According to MS-PBEl, Mg3Sc3Rh2 in P-62m has a volume of 20 Å³ per atom.
At the PBEsol level, BaZnSi in P-6m2 shows a volume of 26 Å³ per atom. When BaZnSi (P63/mmc) is measured, the volume is 26.90 Å³/atom (diffraction).
According to HSE06, WAl in P63/mmc has a volume of 15 Å³ per atom.
At the r2SCAN level, BeHgS2 in P-4m2 (-2.25% uniaxial strain along [001]) shows a volume of 19 Å³ per atom.
At the GFN1-xTB (tight binding) level, In2AlP2As in P3m1 shows a volume of 25 Å³ per atom.
According to LDA, GeBi2SeTe3 in R3m has a volume of 29 Å³ per atom.
At the WC level, ordered Sc0.5Al0.5N in R-3m (-2.4% uniaxial strain along [11-20]) shows a volume of 10 Å³ per atom.
According to r2SCAN, Cd4SeTe3 in P3m1 has a volume of 34 Å³ per atom.
At the r2SCAN level, ordered Sc0.2Al0.8N in I-4m2 shows a volume of 11 Å³ per atom.
According to PET-MAD-S 1.6+D3(BJ) (machine-learned potential), SiSSe in Cmmm has a volume of 25 Å³ per atom.
According to r2SCAN, InGaAl3As5 in R3m has a volume of 24 Å³ per atom.
At the HSE06 level, BaRuIrAs2 in I-4m2 shows a volume of 21 Å³ per atom.
At the r2SCAN level, La3SbBiAs in C2/c (at 1 GPa) shows a volume of 33 Å³ per atom.
At the rVV10 level, Hf2TiS6 in P-3m1 (+1% biaxial strain in the (0001) plane) shows a volume of 22 Å³ per atom.
According to PET-OMAD-S (machine-learned potential), NaBrF2 in P63/mmc (at 4 GPa) has a volume of 16 Å³ per atom.
According to r2SCAN, ordered Ga0.5Al0.5Sb in Pmc21 has a volume of 29 Å³ per atom.
According to PET-OMAD-S (machine-learned potential), Zr2VB4 in Immm (-2.4% biaxial strain in the (001) plane) has a volume of 11 Å³ per atom.
At the PBEsol level, Ba2Pb3SnS6 in C2 shows a volume of 27 Å³ per atom.
At the SG4 level, Ag2HgGeTe4 in I-4 (+1.5% biaxial strain in the (001) plane) shows a volume of 31 Å³ per atom.
At the PBEsol level, BeAg2TiSe4 in I-4 shows a volume of 23 Å³ per atom.
According to PET-OMat-S (machine-learned potential), V2Ni in Fmmm (-1% biaxial strain in the (010) plane) has a volume of 12 Å³ per atom.
According to PBEsol, Ag2NbAsO6 in P-1 has a volume of 14 Å³ per atom.
According to PBEsol, half-Heusler VCoSn has a volume of 16 Å³ per atom.
At the SG4 level, MgPt6Ag in Fm-3m shows a volume of 15 Å³ per atom.